Calculations on stannite-type copper manganese tin sulfide (under biaxial strain of +0.5% in the (110) plane) with DFT (r2SCAN) (remark: without LO-TO splitting) yield a highest phonon wavenumber at q = 0 (without LO–TO splitting) of 340 cm⁻¹.

Calculations on Rh3 W1 (P6₃/mmc) with SevenNet-0 (machine-learned potential) yield an average volume per atom of 15 Å³ per atom. Measurements on it find a volume of 14.00 Å³/atom (diffraction).

Calculations on O6 Pt1 S1 Sr1 (P312) with BEEF-vdW yield a mh* (harmonic average over directions) of 3.357 m0, a modulus of rigidity (Hill average) of 50.92 GPa, a Young's modulus E in the Hill approximation of 132.4 GPa, an elastic stiffness c11 of 241.1 GPa and an elastic stiffness c12 of 119.0 GPa.

With SevenNet-l3i5 (machine-learned potential), we obtain for Sb3Ga2N4As (R3m) (remark: without LO-TO splitting) a highest phonon wavenumber at q = 0 (without LO–TO splitting) of 552 cm⁻¹.

Calculations on Cs3 Ga1 I5 K1 (P1) with DFT (PBEsol) yield a Cs–neighbour distance averaged over the 6 closest atoms of 3.764 Å.

With DFT (LDA), we obtain for Al1 Ga3 P4 (P3m1) an average volume per atom of 20 Å³ per atom.

Calculations on Cl3 Te1 (Cm) (at p = 2 GPa) with HSE06+D3 yield a theoretical Eg^dir of 3.701 eV.

Calculations on Cu3Au-type Pt₃Mg with DFT (PBEsol) yield an average volume per atom of 15 Å³ per atom. Experimentally, Pt3Mg (P4/mmm) has a volume of 14.00 Å³/atom (diffraction).

With DFT (LDA), we obtain for Cd2 Se1 Sn2 Te3 (Pm) an electron band mass of 0.10 m0.

Calculations on Ba1 O8 P2 Ti1 (P-3m1) with BEEF-vdW yield an average volume per atom of 15 Å³ per atom.

With SevenNet-l3i5 (machine-learned potential), we obtain for Li2 O4 Rh1 Y1 (P2/m) a heat of formation of -2.0 eV per atom.

Calculations on Ag3 Mo2 Ru3 (Amm2) with DFT (PBEsol) yield an average volume per atom of 15 Å³ per atom.

With MACE-MPA-0 (machine-learned potential), we obtain for Cd3 Mg3 S4 Se2 (P3m1) a bulk modulus K of 48 GPa.

With DFT (PBEsol), we obtain for Au1 Pt1 (R-3m) (in the unit cell of PtPd) an average nearest-neighbour interatomic distance of 2.749 Å and an average distance from the Au site to its 12 nearest neighbors of 2.751 Å.

Calculations on strontium molybdate(VI) (C2/c) with DFT (r2SCAN) yield a static dielectric constant ε0 of 11. In experiments on SrMoO4 (I41/a), the static permittivity is 9.49 (ceramic, microwave frequency).

With RS-DDH, we obtain for MgSc2GeN4 (I-42m) a theoretical Eg^dir of 4.582 eV.

Calculations on Ag2 Fe1 Pd3 (P4/mmm) with HSEsol (remark: without LO-TO splitting) yield a highest phonon wavenumber at q = 0 (without LO–TO splitting) of 247 cm⁻¹.

With DFT (r2SCAN), we obtain for MgTe (Fm-3m) an average volume per atom of 26 Å³ per atom. In experiments on MgTe (P63mc), the volume is 32.42 Å³/atom (diffraction).

With DFT (LDA), we obtain for Ni2CuZn4 (I4/mmm) a heat of formation of -0.2 eV per atom.

With DFT (PBEsol), we obtain for La2 Ni1 Te1 (R-3m) (remark: without LO-TO splitting) a highest phonon wavenumber at q = 0 (without LO–TO splitting) of 146 cm⁻¹.

With DFT (PBEsol), we obtain for Ag2 Au1 O6 Pd3 (P2/m) an average volume per atom of 13 Å³ per atom.

With PET-OMAD-S (machine-learned potential), we obtain for Au1 Mo1 Ti2 (P4/mmm) a lowest optical phonon frequency at Γ (imaginary shown as negative) of 118.2 cm⁻¹.

Calculations on Co2PdSn4 (R-3m) with hybrid DFT (HSE06) yield a theoretical band-gap energy of 0.0 eV.

Calculations on delta′-niobium mononitride (under uniaxial strain of -0.75% in the [1-100] direction) with DFT (PBEsol) (remark: without LO-TO splitting) yield a highest phonon wavenumber at q = 0 (without LO–TO splitting) of 664 cm⁻¹.

With BEEF-vdW, we obtain for Cl4 In3 O4 V1 (Fmm2) (remark: doubtful) an electron band mass of 7.84 m0.

With DFT (PBEsol), we obtain for Cd2Hg3S5 (R3m) a lowest optical phonon frequency at Γ (imaginary shown as negative) of 20.04 cm⁻¹, an orientation-averaged phonon thermal conductivity at room temperature of 1.814 W/(m·K), a 300 K lattice thermal conductivity (LTC) transverse to the c axis of 2.115 W/(m·K) and a direction-averaged lattice contribution to the thermal conductivity at room temperature with every element isotopically pure of 1.834 W/(m·K).

With PET-OMat-S (machine-learned potential), we obtain for Pb2 Si3 Sn3 (P3m1) a heat of formation of 0.3 eV per atom.

With PET-MAD-S 1.6 (machine-learned potential), we obtain for TaNi2Al (Fm-3m) (+0.5% biaxial strain in the (001) plane) an energy relative to the unstrained structure of 0.298 meV/atom and an average in-plane stress (σxx + σyy)/2 (tensile > 0) of 0.759 GPa.

Calculations on CsNa2BiBr6 (R3) with r²SCANh yield a theoretical band-gap energy of 4.5 eV.

With r²SCAN-L, we obtain for Ga1 Nb2 Ti1 (P4/mmm) (remark: doubtful) a mean magnitude of the group velocity on the Fermi surface of 2.653 10⁵ m/s.

With HSEsol, we obtain for Ge1 N2 Na2 (I4/mmm) (under biaxial strain of -1.5% in the (100) plane) an average volume per atom of 16 Å³ per atom.

With DFT (r2SCAN), we obtain for Hg1 Rb4 Sb2 (R-3m) a density ρ of 3.754 g/cc, an average nearest-neighbour interatomic distance of 3.285 Å, a lattice parameter along the a axis of 6.274 Å, a c of 30.60 Å and an average distance from the Rb site to its first coordination shell of 4.078 Å.